Calculated properties

tetragonal Nb2ZrCN2 (I4/mmm, tetragonal), (110) plane strained biaxially by +3%; PBEsol; V/N: 12 Å3/atom
orthorhombic TiCaO3 (Cmcm, orthorhombic); r2SCAN; V/N: 11 Å3/atom; vs experimental value: TiCaO3 (Pnma): volume 11.17 Å³/atom (diffraction)